First-principles data

We ran DFT (PBEsol) on GaAl2N3 (P-3m1) (+2.4% biaxial strain in the (10-10) plane) and found that its total (electronic + ionic) dielectric constant is 35.2. When brookite TiO2 (Pbca) (+2.4% biaxial strain in the (001) plane) is calculated with DFT (PBEsol), the mean atomic volume is 10.9 A^3/atom. Experiment gives unstrained TiO2 (Pbca) a volume of 10.72 Å³/atom (diffraction). We ran DFT (LDA) on orthorhombic Ba2FeVO6 (Pmm2, orthorhombic) (-1.6% uniaxial strain along [100]) and found that its electronic density of states near the Fermi level (within about 0.2 eV) is 0.258 states/eV per atom, its spin polarisation of the electronic states near the Fermi level is -42.52 % and its maximum atom-resolved spin moment is 3.167 μ_B. We ran DFT (PBEsol) on hexagonal Be2Mn (P63/mmc, hexagonal) (+0.8% biaxial strain in the (0001) plane) and found that its mean atomic volume is 8.4 A^3/atom. When cubic LiBr (Fm-3m, cubic) (on the lattice of LiCl) is calculated with DFT (PBEsol), the isotropic Poisson ratio (VRH) is 0.264, the longitudinal sound velocity vl (polycrystalline) is 5.032 km/s, the polycrystalline shear wave velocity is 2.849 km/s and the Debye temperature derived from elastic moduli is 372.7 K. In experiments on LiBr (NaCl structure, Fm-3m), the Debye temperature is 246.8 K (from elastic constants, zero pressure). In experiments on unstrained LiBr (NaCl structure, Fm-3m), the Poisson's ratio is 0.255 (polycrystal, 298 K, Voigt-Reuss-Hill average of single-crystal constants, from single-crystal elastic constants) and the transverse speed of sound is 2.072 km/s (polycrystal, derived from elastic constants and density, VRH average). In experiments on unstrained LiBr (rock salt, Fm-3m), the longitudinal speed of sound is 3.624 km/s (295 K, Hill average of single-crystal elastic constants, ultrasonic pulse). When rhombohedral C3Si2 (R3m, rhombohedral) (-3% biaxial strain in the (11-20) plane, other dimensions held) is calculated with DFT (PBEsol), the average nearest-neighbor distance is 1.692 Å, the shortest C–neighbor distance in the first coordination shell is 1.506 Å and the maximum first-shell bond length around carbon is 1.835 Å. We ran DFT (PBE) on CSi3 (P-4m2) (at 9 GPa) and found that its mean atomic volume is 13.9 A^3/atom. When hexagonal WMoO4 (P-6m2, hexagonal) (-1% biaxial strain in the (0001) plane) is calculated with optB88-vdW, the effective mass of electrons is 0.68 m_e. When hexagonal ZrVN2 (P-6m2, hexagonal) is calculated with revPBE, the electronic density of states near the Fermi level (within about 0.2 eV) is 0.488 states/eV per atom. We ran DFT (PBEsol) on rhombohedral PbCdSeTe (R3m, rhombohedral) and found that its Hill shear modulus is 21.92 GPa, its Young's modulus E in the Hill approximation is 58.13 GPa, its C11 is 84.25 GPa, its C12 is 40.30 GPa, its C13 is 44.11 GPa and its C33 is 75.91 GPa. We ran DFT (PBE) on monoclinic W2AlN3 (C2/m, monoclinic) (on the lattice of W2VN3) and found that its electronic density of states near the Fermi level (within about 0.4 eV) is 0.247 states/eV per atom. We ran DFT (PBE) on PdSi (Pmmn) (at 1.5 GPa) and found that its mean atomic volume is 14.5 A^3/atom. Experimentally, PdSi (Pnma) at ambient pressure has a volume of 14.65 Å³/atom (diffraction). We ran PET-OMat-S (machine-learned potential) on monoclinic PtPd2NiSi4 (Pm, monoclinic) (-1.5% biaxial strain in the (001) plane) and found that its strain energy Es is 4.549 meV per atom and its direction-averaged in-plane stress σip (positive for tension) is -3.382 GPa. When MnSnCl6 (R3) (+1% biaxial strain in the (0001) plane) is calculated with rev-vdW-DF2, the maximum atom-resolved spin moment is 4.400 μ_B, the strain energy Es is 0.540 meV per atom and the direction-averaged in-plane stress σip (positive for tension) is 0.548 GPa. When tetragonal Ti2TaWRu4 (P4/mmm, tetragonal) is calculated with PW91, the electronic density of states near the Fermi level (within about 0.2 eV) is 1.250 states/eV per atom. We ran DFT (r2SCAN) on FeCoPtNi (Pm) and found that its electronic density of states near the Fermi level (within about 0.4 eV) is 0.786 states/eV per atom, its spin polarisation of the electronic states near the Fermi level is -60.36 % and its maximum atom-resolved spin moment is 3.054 μ_B. We ran vdW-DF-cx on hcp Cu (P63/mmc, hexagonal) and found that its lowest zone-centre optic mode frequency (negative when imaginary) is 115.3 cm^-1. We ran optB88-vdW on tetragonal Y2PN (P4/mmm, tetragonal) and found that its mean atomic volume is 19.0 A^3/atom. When La2FeCoO6 (P-1) is calculated with LAK, the maximum atom-resolved spin moment is 4.012 μ_B. When 1T-HfSe2 (P-3m1, trigonal) (-2% biaxial strain in the (0001) plane) is calculated with DFT (LDA), the lowest zone-centre optic mode frequency (negative when imaginary) is 109.7 cm^-1. We ran GFN1-xTB (tight binding) on In5P4Sb (I-4m2) (-2% uniaxial strain along [100]) and found that its mean atomic volume is 27.7 A^3/atom. When Mn3GaN (Pm-3m) is calculated with DFT (PBEsol), the mean atomic volume is 10.3 A^3/atom. Measurements on it find a volume of 11.85 Å³/atom (diffraction). We ran WC on trigonal MgZnO2 (P3m1, trigonal) (+1% biaxial strain in the (0001) plane) and found that its strain energy Es is 1.218 meV per atom and its direction-averaged in-plane stress σip (positive for tension) is 1.453 GPa. We ran DFT (PBE) on tetragonal Pb2ZrSnO6 (P4mm, tetragonal) and found that its heat of formation is -1.95 eV per atom. We ran DFT (PBE) on spinel CdIn2O4 (Fd-3m, cubic) (+1.6% biaxial strain in the (001) plane) and found that its strain energy Es is 2.843 meV per atom and its direction-averaged in-plane stress σip (positive for tension) is 2.068 GPa. When α-LiAlO2 (+0.5% biaxial strain in the (0001) plane) is calculated with DFT (PBEsol) (remark: without LO-TO splitting), the highest phonon wavenumber at q = 0 (without LO–TO splitting) is 708 cm^-1. We ran PBE+U on GdAuCu4Zn (Pnma) and found that its heat of formation is -0.28 eV per atom. We ran DFT (LDA) on rhombohedral AgBiF4 (R-3m, rhombohedral) (on the lattice of NaBiF4) (remark: doubtful) and found that its harmonic average of the effective mass of holes over crystal directions is 2.883 m_e. We ran DFT (PBE) on hexagonal LiRuN (P63mc, hexagonal) (+0.8% biaxial strain in the (0001) plane) and found that its lowest zone-centre optic mode frequency (negative when imaginary) is 49.99 cm^-1. We ran PET-MAD-S 1.6+D3(BJ) (machine-learned potential) on monoclinic Al6P4SbAs (Pm, monoclinic) and found that its B0 is 73 GPa. When InGa2AlO6 (Cm) (+3% uniaxial strain along [010], other dimensions held) is calculated with HSE06@PBE, the calculated band gap is 3.83 eV. We ran rigid-ion Morse (force field) on tetragonal MgFe2O4 (I41/amd, tetragonal) (+1.6% biaxial strain in the (100) plane) (remark: doubtful) and found that its strain energy Es is 5.012 meV per atom and its direction-averaged in-plane stress σip (positive for tension) is 4.841 GPa.